DFT results

YPbGe (Pm) was studied in r2SCAN, where its volume equals 25 Å³/atom.

Within PBEsol+D3(BJ), CsRbLi4AsP (Pmm2) is found to have a volume of 23 Å³/atom.

Within PET-MAD-S 1.6 (machine-learned potential), MgWS4 (P2/c) is found to have a volume of 20 Å³/atom.

Ta4W (R-3m) ([11-20] axis strained uniaxially by -3%) was studied in r2SCAN, where its volume equals 17 Å³/atom.

Within r2SCAN, Sn3Ge2C (I-4m2) ([001] axis strained uniaxially by -2%) is found to have a volume of 24 Å³/atom.

Within PBEsol, BaCaMo4O8 (Amm2) (+2.4% uniaxial strain along [001]) is found to have a volume of 12 Å³/atom.

AuCuGa (P3m1) was studied in HSEsol, where its volume equals 15 Å³/atom.

Within vdW-DF3-opt2, ZnAsP (Cm) is found to have a volume of 18 Å³/atom.

Within r2SCAN+SOC, Zr4TiAg (P4/mmm) is found to have a volume of 21 Å³/atom.

MoAl (Cmmm) was studied in PET-OMAD-S (machine-learned potential), where its volume equals 15 Å³/atom.

Within MACE-MPA-0 (machine-learned potential), Ca3MnC4 (C2/m) is found to have a volume of 16 Å³/atom.

Within SOGGA, Mg7In (Fm-3m) is found to have a volume of 22 Å³/atom.

Rb2Sc2F4Br3Cl (I4mm) was studied in BEEF-vdW, where its volume equals 26 Å³/atom.

Within r2SCAN, Fe2CoGa (F-43m) is found to have a volume of 12 Å³/atom. In experiments on Fe2CoGa (Fm-3m), the volume is 11.99 Å³/atom (diffraction).

Ta4Pd3Pt3 (Cmmm) was studied in HSE06, where its volume equals 16 Å³/atom.

HgIn4As4Se (R3m) was studied in PBEsol, where its volume equals 28 Å³/atom.

Within r2SCAN, SrCd2Ga2 (I4/mmm) is found to have a volume of 23 Å³/atom.

Within SevenNet-0 (machine-learned potential), InAl2NAs2 (I-4m2) ((001) biaxial strain, ε = +1%) is found to have a volume of 19 Å³/atom.

ordered Sn0.8Ge0.2Se (I4) was studied in LDA, where its volume equals 25 Å³/atom.

Within r2SCAN+rVV10, LaYO4 (P1) is found to have a volume of 14 Å³/atom.

Within SCAN+rVV10, B82-Zr2Al (P63/mmc) is found to have a volume of 20 Å³/atom.

Within MACE-MPA-0 (machine-learned potential), FeAuF6 (R-3) (+1.6% biaxial strain in the (10-10) plane) is found to have a volume of 15 Å³/atom.

LuPdSn (P-62m) was studied in r2SCAN, where its volume equals 21 Å³/atom.

HfMoSi (Ima2) was studied in OFR2, where its volume equals 16 Å³/atom.

LaRh2PtB (P4/mmm) was studied in HISS, where its volume equals 16 Å³/atom.

SrYAgSe3 (Cmcm) was studied in PBEsol, where its volume equals 25 Å³/atom.

Hf2Nb2C3N (Pmmm) was studied in LDA, where its volume equals 11 Å³/atom.

Within r2SCAN, Ta2TiMo9 (Immm) is found to have a volume of 16 Å³/atom.

AgAlSO5 (C2/c) was studied in PBEsol, where its volume equals 11 Å³/atom.

ordered Hf0.75Zr0.25O2 (P-4m2) ((100) biaxial strain, ε = -2.25%) was studied in PET-MAD-S 1.6+D3(BJ) (machine-learned potential), where its volume equals 11 Å³/atom.

Within MACE-MPA-0 (machine-learned potential), ZrCuGe2 (P4/nmm) is found to have a volume of 17 Å³/atom.

MgBiS2I (C2/m) was studied in vdW-DF-cx, where its volume equals 25 Å³/atom.